Crystal & Space group & Case & Method & Remark & Result & expt. \\
\hline
InGaAl3Sb5 & R3m & - & r²SCAN & - & electron band mass 0.07 m_e & - \\
BrCdCl₅Fr₂Mn & #8 & - & GGA-PBEsol & - & E_form -1.48 eV/atom & - \\
AuGaTe₂ & #122 & uniaxial [110] strain of +3.6% & GGA-PBEsol & - & lowest zone-centre optic mode frequency (negative when imaginary) 21.22 cm^-1 & - \\
AgCa₂O₄Sc & #123 & - & GGA-PBEsol & - & E_form -2.45 eV/atom & - \\
Cd₃STe₂ & #156 & - & PET-OMat-S (machine-learned potential) & - & E_form -0.48 eV/atom & - \\
AlIrLiTa & #216 & - & HSE & - & theoretical smallest valence-to-conduction band gap at the same k-point 2.055 eV & - \\
ordered In₀.₂₅Al₀.₇₅N & #156 & +1.6% equibiaxial strain in (0001) & GGA-PBEsol & - & average volume per atom 11.9 Å^3/atom & - \\
K₂SSe₃Y₂ & #8 & - & GGA-PBEsol & doubtful: it relaxed to a cell whose proportions differ from the given one's by over 8% & B_0 40 GPa & - \\
HfN₆Ta₂Zr₃ & #187 & - & r²SCAN & - & average volume per atom 11.4 Å^3/atom & - \\
Ag₂O₆PV & #12 & under 4 GPa & r²SCAN & - & average volume per atom 11.6 Å^3/atom & Ag2O6PV (C2/m) at ambient pressure: volume = 12.33 Å³/atom (diffraction) \\
AlLaPtSi₂ & #107 & - & PET-OMat-S (machine-learned potential) & without LO-TO splitting & highest optical phonon frequency at Γ 347 cm^-1 & - \\
Hf3S3Se2Te & P3m1 & +2.25% biaxial strain in the (0001) plane, other dimensions held & r²SCAN+D3(BJ)-ATM & - & strain energy 11.17 meV per atom; average in-plane normal stress (+ tensile, − compressive) 3.063 GPa & - \\
Fe₂Rh & #227 & - & GGA-PBEsol & - & magnetization M 1.42 μ_B/atom & - \\
C₂Mo₂SiTi & #194 & - & PBEsol+DMFT & - & maximum long-time d-shell magnetic moment in the paramagnetic phase 0.093 μ_B; largest instantaneous d-shell magnetic moment 1.734 μ_B; m*/m_band 1.089 & - \\
FeCo2NiN & P4/mmm & - & SevenNet-0 (machine-learned potential) & - & lowest zone-centre optic mode frequency (negative when imaginary) 87.44 cm^-1 & - \\
Al₂SeTe₃Tl₂ & #156 & - & rVV10 & - & average volume per atom 33.2 Å^3/atom & - \\